First-principles data

With DFT (r2SCAN), we obtain for ordered Ta<sub>0.5</sub>Nb<sub>0.5</sub>PO<sub>5</sub> [Pm] a calculated minimum direct band gap of 2.470 eV.
With DFT (PBE), we obtain for ordered GaTe<sub>0.5</sub>Se<sub>0.5</sub> [Fmmm] (remark: doubtful: the gap is so narrow that the bands may be crossed or inverted) a calculated minimum direct band gap of 0.049 eV. Experimentally, GaTe0.5Se0.5 (alloy, monoclinic, C2/m) has a band gap of 1.8 eV (nanostructure, photoluminescence).
With HSE06@PBE, we obtain for Ge<sub>2</sub>N<sub>4</sub>Si [Imma] a calculated minimum direct band gap of 3.484 eV.
With GW (G0W0@PBE), we obtain for ordered W<sub>0.5</sub>Mo<sub>0.5</sub>SSe [Cm] (-0.8% strain applied along the [010] axis) a calculated minimum direct band gap of 1.664 eV. Experimentally, W0.5Mo0.5SSe (alloy, P63/mmc) has an optical gap of 1.74 eV (nanostructure, UV-Vis absorbance).
With DFT (PBEsol), we obtain for a nanosheet of GeSbTe<sub>4</sub>Y (remark: doubtful: the gap is so narrow that the bands may be crossed or inverted) a calculated minimum direct band gap of 0.142 eV.
Calculations on ordered Sn<sub>0.5</sub>Ge<sub>0.25</sub>Si<sub>0.25</sub>O<sub>2</sub> [I-4] ((110) in-plane biaxial strain of +0.8%) with revTPSS yield a calculated minimum direct band gap of 1.726 eV.
Calculations on InF3 [Pm-3m] (-2.4% biaxial strain in the (001) plane) with DFT (PBEsol) yield a calculated minimum direct band gap of 4.620 eV. Experiment gives unstrained InF3 (R-3c) a band gap of 8.2 eV.
Calculations on monoclinic aluminium niobate (-0.5% strain applied along the [100] axis) with HSE06@PBE yield a calculated minimum direct band gap of 5.847 eV.
With hybrid DFT (HSE06), we obtain for NaLiSb2Se4 [Pmm2] a calculated minimum direct band gap of 0.525 eV.
With GW (G0W0@PBE), we obtain for ordered Mg<sub>0.75</sub>Zn<sub>0.25</sub>O [Pm-3m] a calculated minimum direct band gap of 5.510 eV.
With DFT (r2SCAN), we obtain for trigonal Te [P3121] a calculated minimum direct band gap of 0.542 eV. In experiments on it, the band gap is 0.33 eV.
With hybrid DFT (HSE06), we obtain for ordered Ge<sub>0.125</sub>Si<sub>0.875</sub> [Pmm2] a calculated minimum direct band gap of 1.256 eV.
With HSE06@PBE, we obtain for HfS<sub>8</sub>Sn<sub>3</sub> [P2/m] ((001) in-plane biaxial strain of +0.5%) a calculated minimum direct band gap of 1.563 eV.
Calculations on Ca<sub>2</sub>O<sub>6</sub>SnZr [Fm-3m] with r²SCAN+rVV10 yield a calculated minimum direct band gap of 4.427 eV.
With HSE06@PBE, we obtain for ordered Mg<sub>0.25</sub>Cd<sub>0.75</sub>S<sub>0.75</sub>Se<sub>0.25</sub> [Pm] (in the unit cell of MgZn<sub>3</sub>S<sub>3</sub>Se) a calculated minimum direct band gap of 2.607 eV.
Calculations on HfCl<sub>4</sub> (hafnium tetrachloride) [P2/c] (-3% strain applied along the [001] axis) with GLLB-SC yield a calculated minimum direct band gap of 6.497 eV.
Calculations on C<sub>6</sub>Si<sub>5</sub>Sn [Cm] ((001) in-plane biaxial strain of -3%) with GW (G0W0@PBE) yield a calculated minimum direct band gap of 2.321 eV.
Calculations on a nanosheet of Bi<sub>2</sub>GeTe<sub>4</sub> with DFT (LDA) yield a calculated minimum direct band gap of 0.674 eV.
Calculations on O<sub>8</sub>SiSn<sub>2</sub>Ti [P3m1] (at 2 gigapascals) with HSEsol yield a calculated minimum direct band gap of 4.995 eV.
With hybrid DFT (HSE06), we obtain for a nanosheet of ordered Sn<sub>0.5</sub>Ge<sub>0.5</sub>SSe a calculated minimum direct band gap of 1.198 eV.
Calculations on a nanosheet of AsBiS<sub>3</sub> with DFT (LDA) yield a calculated minimum direct band gap of 1.037 eV.
With DFT (PBE), we obtain for Al<sub>2</sub>Ga<sub>3</sub>N<sub>6</sub>Sc [P3m1] (at 2 gigapascals) a calculated minimum direct band gap of 2.566 eV.
Calculations on Hf<sub>2</sub>SSe<sub>5</sub>Zr [P3m1] (-0.5% strain applied along the [0001] axis) with DFT (r2SCAN) yield a calculated minimum direct band gap of 1.419 eV.
With DFT (LDA), we obtain for Al<sub>5</sub>GaP<sub>6</sub> [Cm] a calculated minimum direct band gap of 1.617 eV.
Calculations on ordered Mg<sub>0.25</sub>Cd<sub>0.5</sub>Zn<sub>0.25</sub>Te [Cm] with HSE06@PBE yield a calculated minimum direct band gap of 1.728 eV.
With vdW-DF2, we obtain for BaSrSb4O12 [P2/m] (+2.25% uniaxial strain along [100]) a calculated minimum direct band gap of 2.797 eV.
With GW (G0W0@PBE), we obtain for ZrSSe [P3m1] a calculated minimum direct band gap of 2.029 eV.
Calculations on anatase-type stannic oxide (uniaxially strained by +3% along [001], zero transverse strain) with PBE0@PBE yield a calculated minimum direct band gap of 4.289 eV. Measurements on unstrained SnO2 (P42/mnm) find a band gap of 3.6 eV (bulk).
Calculations on Au<sub>2</sub>In<sub>2</sub>O<sub>3</sub>S<sub>3</sub> [C2] ((100) in-plane biaxial strain of -2%) with HSE06@PBE yield a calculated minimum direct band gap of 1.750 eV.
Calculations on cubic lanthanum aluminum oxide (+2.4% (111) biaxial strain, out-of-plane dimension fixed) with PBE+D3(BJ) yield a calculated minimum direct band gap of 3.326 eV. Experiment gives unstrained LaAlO3 (R-3c) a band gap of 5.6 eV (single crystal, optical measurement).
With GW (G0W0@PBE), we obtain for ordered Sn<sub>0.25</sub>Ge<sub>0.75</sub>Se [Pm] a calculated minimum direct band gap of 1.107 eV.
Calculations on ordered Sn<sub>0.5</sub>Ge<sub>0.5</sub>Se<sub>0.125</sub>Te<sub>0.875</sub> [Cm] with DFT (PBEsol) yield a calculated minimum direct band gap of 0.237 eV.